DFT results

| formula | space group | system | measured | functional | remark | result |
|---|---|---|---|---|---|---|
| Mg5ZnSe6 | P4/mmm | - | - | MACE-MPA-0 (machine-learned potential) | - | G_Hill 40.91 GPa; isotropic Young's modulus in the Voigt–Reuss–Hill (VRH) scheme 100.8 GPa; C11 120.7 GPa; C12 33.95 GPa; C13 36.00 GPa; C33 109.6 GPa |
| Sn2PbSiO8 | C2 | - | - | MACE-MPA-0+D3(BJ) (machine-learned potential) | - | G_Hill 28.26 GPa; isotropic Young's modulus in the Voigt–Reuss–Hill (VRH) scheme 77.55 GPa; Poisson's ratio from the Hill-averaged bulk and shear moduli 0.372; longitudinal sound speed in the polycrystalline material 4.807 km s⁻¹; polycrystalline transverse sound velocity 2.170 km s⁻¹; Debye temperature (elastic) 303.4 K |
| Ga2AlNAs2 | Imm2 | - | - | PET-OMat-S (machine-learned potential) | - | G_Hill 49.70 GPa; isotropic Young's modulus in the Voigt–Reuss–Hill (VRH) scheme 124.5 GPa; Poisson's ratio from the Hill-averaged bulk and shear moduli 0.252; empirically estimated Vickers hardness 7.505 GPa; longitudinal sound speed in the polycrystalline material 5.538 km s⁻¹; polycrystalline transverse sound velocity 3.188 km s⁻¹ |
| Ti2CrN3 | P-3m1 | - | - | MACE-MPA-0 (machine-learned potential) | - | G_Hill 131.9 GPa; isotropic Young's modulus in the Voigt–Reuss–Hill (VRH) scheme 335.1 GPa; C11 429.4 GPa; C12 163.8 GPa; C13 159.3 GPa; C33 372.8 GPa |
| CrCoNi2B4 | Pm | - | - | SevenNet-l3i5 (machine-learned potential) | - | G_Hill 86.02 GPa; isotropic Young's modulus in the Voigt–Reuss–Hill (VRH) scheme 232.5 GPa; Poisson's ratio from the Hill-averaged bulk and shear moduli 0.351; longitudinal sound speed in the polycrystalline material 7.394 km s⁻¹; polycrystalline transverse sound velocity 3.540 km s⁻¹; Debye temperature (elastic) 587.4 K |
| TaNbP2 | Pc | Pc site ordering, fraction of unlike pairs = 38% | - | PET-OMat-S (machine-learned potential) | - | G_Hill 111.7 GPa; isotropic Young's modulus in the Voigt–Reuss–Hill (VRH) scheme 281.8 GPa |
| AlSb | F-43m | - | shear modulus 31.9 GPa, Young's modulus 83 GPa (polycrystal, 298 K), C11 89.39 GPa (sphalerite, 300 K, ultrasonic wave propagation), C12 44.3 GPa (300 K), C44 41.6 GPa (300 K), Poisson's ratio 0.268 (isotropic average of measured elastic constants) | PET-OMat-S (machine-learned potential) | - | G_Hill 27.91 GPa; isotropic Young's modulus in the Voigt–Reuss–Hill (VRH) scheme 70.40 GPa; C11 74.55 GPa; C12 36.45 GPa; C44 36.04 GPa; Poisson's ratio from the Hill-averaged bulk and shear moduli 0.261 |
| HgO (mercury monoxide) | R3m | - | - | MACE-MPA-0 (machine-learned potential) | - | G_Hill 5.25 GPa; isotropic Young's modulus in the Voigt–Reuss–Hill (VRH) scheme 15.41 GPa; C11 83.29 GPa; C12 80.72 GPa; C44 12.02 GPa; E − E_ZB 0.00 meV/atom |
| zincblende SiGe | - | - | - | PBE | - | G_Hill 55.32 GPa; isotropic Young's modulus in the Voigt–Reuss–Hill (VRH) scheme 133.1 GPa; relative total energy (P3m1 phase taken as zero) -1.08 meV/atom; Poisson's ratio from the Hill-averaged bulk and shear moduli 0.203; empirically estimated Vickers hardness 8.353 GPa |
| Cd5HgZn2Se8 | P3m1 | - | - | SevenNet-l3i5+D3(BJ) (machine-learned potential) | - | G_Hill 12.69 GPa; isotropic Young's modulus in the Voigt–Reuss–Hill (VRH) scheme 35.18 GPa; C11 67.13 GPa; C12 43.74 GPa; C13 38.99 GPa; C33 85.11 GPa |
| ErNbO4 (erbium orthoniobate) | Cmmm | - | - | MACE-MPA-0 (machine-learned potential) | - | G_Hill 77.09 GPa; isotropic Young's modulus in the Voigt–Reuss–Hill (VRH) scheme 200.0 GPa; Poisson's ratio from the Hill-averaged bulk and shear moduli 0.297; longitudinal sound speed in the polycrystalline material 6.333 km s⁻¹; polycrystalline transverse sound velocity 3.402 km s⁻¹; Debye temperature (elastic) 475.3 K |
| Sb2S3 | R-3m | - | - | revPBE+D3 | - | G_Hill 25.44 GPa; isotropic Young's modulus in the Voigt–Reuss–Hill (VRH) scheme 61.92 GPa; C11 97.11 GPa; C12 25.71 GPa; C13 20.80 GPa |
| rocksalt indium mononitride | - | - | - | LDA | - | G_Hill 109.0 GPa; isotropic Young's modulus in the Voigt–Reuss–Hill (VRH) scheme 275.3 GPa; C11 308.4 GPa; C12 136.1 GPa; C44 127.6 GPa |
| LaZn3Si2 | P6/mmm | - | - | PBE | - | G_Hill 31.24 GPa; isotropic Young's modulus in the Voigt–Reuss–Hill (VRH) scheme 82.39 GPa; C11 114.8 GPa; C12 47.72 GPa; C13 56.77 GPa; C33 132.1 GPa |
| SnSi11 | C222 | - | - | PET-OMat-S (machine-learned potential) | - | G_Hill 29.31 GPa; isotropic Young's modulus in the Voigt–Reuss–Hill (VRH) scheme 79.34 GPa; Poisson's ratio from the Hill-averaged bulk and shear moduli 0.353; longitudinal sound speed in the polycrystalline material 6.002 km s⁻¹; polycrystalline transverse sound velocity 2.857 km s⁻¹; Debye temperature (elastic) 376.0 K |
| BaZn2CTe | P3m1 | - | - | PBE | - | G_Hill 17.71 GPa; isotropic Young's modulus in the Voigt–Reuss–Hill (VRH) scheme 47.51 GPa; C11 63.48 GPa; C12 45.92 GPa; C13 31.44 GPa; C33 109.5 GPa |
| CoCu2 | Fm-3m | - | - | PET-OMat-S (machine-learned potential) | - | G_Hill 11.12 GPa; isotropic Young's modulus in the Voigt–Reuss–Hill (VRH) scheme 32.26 GPa; C11 117.2 GPa; C12 102.9 GPa; C44 14.96 GPa; Poisson's ratio from the Hill-averaged bulk and shear moduli 0.450 |
| K4GeCS6 | P-62m | - | - | PBE | - | G_Hill 6.92 GPa; isotropic Young's modulus in the Voigt–Reuss–Hill (VRH) scheme 18.39 GPa; Poisson's ratio from the Hill-averaged bulk and shear moduli 0.329; longitudinal sound speed in the polycrystalline material 3.645 km s⁻¹; polycrystalline transverse sound velocity 1.839 km s⁻¹ |
| cubic perovskite AgMgF3 | Pm-3m | - | - | PBEsol | - | G_Hill 39.43 GPa; isotropic Young's modulus in the Voigt–Reuss–Hill (VRH) scheme 103.0 GPa; C11 160.7 GPa; C12 52.40 GPa; C44 31.82 GPa |
| Ta3V7C6 | P-62m | - | - | PET-MAD-S 1.6 (machine-learned potential) | - | G_Hill 125.7 GPa; isotropic Young's modulus in the Voigt–Reuss–Hill (VRH) scheme 321.4 GPa; C11 463.1 GPa; C12 170.0 GPa; C13 121.6 GPa; C33 434.4 GPa |
| Fe (elemental iron) | I4/mmm | - | Fe (Im-3m): shear modulus 82 GPa (polycrystal, electrolytic), Young's modulus 206 GPa (293 K), Poisson's ratio 0.29 (polycrystal, 295 K), longitudinal speed of sound 5950 m/s (polycrystal, electrolytic), transverse speed of sound 3.2 km/s (isotropic average); Fe (α, Im-3m): Debye temperature 470 K | EAM (force field) | doubtful | G_Hill 30.01 GPa; isotropic Young's modulus in the Voigt–Reuss–Hill (VRH) scheme 81.96 GPa; Poisson's ratio from the Hill-averaged bulk and shear moduli 0.366; longitudinal sound speed in the polycrystalline material 4.273 km s⁻¹; polycrystalline transverse sound velocity 1.966 km s⁻¹; Debye temperature (elastic) 288.5 K |
| PbSi5C6 | P3m1 | - | - | SevenNet-l3i5+D3(BJ) (machine-learned potential) | - | G_Hill 101.1 GPa; isotropic Young's modulus in the Voigt–Reuss–Hill (VRH) scheme 259.9 GPa; C11 353.9 GPa; C12 142.6 GPa; C13 110.7 GPa; C33 375.0 GPa |
| ScGaO3 | R-3 | - | - | SevenNet-0 (machine-learned potential) | - | G_Hill 73.10 GPa; isotropic Young's modulus in the Voigt–Reuss–Hill (VRH) scheme 194.3 GPa; C11 308.2 GPa; C12 157.7 GPa; C13 127.4 GPa; C33 275.8 GPa |
| GdOBr (gadolinium oxide bromide) | P4/nmm | - | - | PBEsol | - | G_Hill 24.37 GPa; isotropic Young's modulus in the Voigt–Reuss–Hill (VRH) scheme 58.09 GPa; C11 138.2 GPa; C12 34.78 GPa; C13 16.29 GPa; C33 15.43 GPa |